{"compound": "GaAl3O6", "space_group": "#146", "system": "biaxially strained by -2.4% in the (0001) plane", "method": "HSE06@PBE", "computed band gap [eV]": 6.74, "experiment": "GaAl3O6 (alloy, R-3c): band gap = 7.88 eV (film, XPS energy-loss onset)"}
{"compound": "In3P2As", "space_group": "#156", "system": "biaxially strained by +1.5% in the (0001) plane", "method": "HSE06@PBE", "computed band gap [eV]": 0.86}
{"compound": "InGe2SbTe5", "space_group": "#156", "method": "LDA", "computed band gap [eV]": 0.00}
{"compound": "Rb2Pd3Se4", "space_group": "#70", "method": "LDA", "computed band gap [eV]": 0.86}
{"compound": "BaSrZr2O6", "space_group": "#25", "system": "+3% uniaxial deformation along [001], cell otherwise fixed", "method": "PBEsol0", "computed band gap [eV]": 5.58}
{"compound": "In4GaSb3P2", "space_group": "Imm2", "method": "SCAN", "computed band gap [eV]": 0.00}
{"compound": "InGa3N4", "space_group": "Amm2", "method": "PBEsol", "computed band gap [eV]": 0.78, "experiment": "InGa3N4 (alloy, P63mc): band gap = 2.55 eV (film, 105 nm, 295 K, optical transmission)"}
{"compound": "anatase (TiO2)", "system": "biaxially strained by +1% in the (110) plane", "method": "GW (G0W0 from PBE)", "computed band gap [eV]": 3.60, "experiment": "unstrained TiO2 (anatase, I41/amd): band gap = 3.2 eV"}
{"compound": "MgGeZn2O4", "space_group": "#6", "method": "RPBE", "computed band gap [eV]": 1.60}
{"compound": "W4Se5Te3", "space_group": "#8", "system": "-0.75% [001] uniaxial strain", "method": "PBE+D3(BJ)", "remark": "doubtful: the k-points may have missed a band edge, or a crossing of bands", "computed band gap [eV]": 0.80}
{"compound": "VNb2TaO8", "space_group": "#35", "method": "r2SCAN", "computed band gap [eV]": 0.00}
{"compound": "Ge3N4", "space_group": "#220", "system": "biaxially strained by -2.25% in the (110) plane, cell otherwise fixed", "method": "HSE06@PBE", "computed band gap [eV]": 3.45}
{"compound": "α-GaPO4", "method": "HSE06@PBE", "computed band gap [eV]": 6.81, "experiment": "band gap = 7.1 eV"}
{"compound": "MAX-phase Ti2GaC", "system": "+1.8% [0001]/[11-20] shear strain", "method": "PBE", "computed band gap [eV]": 0.00}
{"compound": "HfSiC2", "space_group": "P63mc", "system": "-0.8% biaxial strain in the (0001) plane", "method": "HSE06@PBE", "computed band gap [eV]": 1.83}
{"compound": "MoP2", "space_group": "#36", "system": "+3% [100]/[010] shear strain", "method": "rSCAN", "computed band gap [eV]": 0.00, "experiment": "unstrained MoP2 (orthorhombic Cmc21): band gap = 0 eV (metallic, no gap)"}
{"compound": "La3Mn3Al2C2", "space_group": "#115", "system": "at p = 4 GPa", "method": "r2SCAN", "computed band gap [eV]": 0.00}
{"compound": "MnZnO3", "space_group": "R32", "method": "AM05", "computed band gap [eV]": 1.09}
{"compound": "Hg3S2Se", "space_group": "I-4m2", "method": "HSE06+D3(BJ)", "computed band gap [eV]": 0.21}
{"compound": "Ti2ZrC3", "space_group": "#139", "method": "rSCAN", "computed band gap [eV]": 0.00}
{"compound": "CoPt2NiAl4", "space_group": "#38", "system": "biaxially strained by +1.5% in the (001) plane", "method": "r2SCAN", "computed band gap [eV]": 0.00}
{"compound": "Si2N2O", "space_group": "#36", "method": "PBEsol", "computed band gap [eV]": 4.86}
{"compound": "TaWMo2", "space_group": "#10", "system": "biaxially strained by -1% in the (001) plane", "method": "PBE", "computed band gap [eV]": 0.00}
{"compound": "Hf2ZrTiN4", "space_group": "#65", "method": "PBEsol", "computed band gap [eV]": 0.00}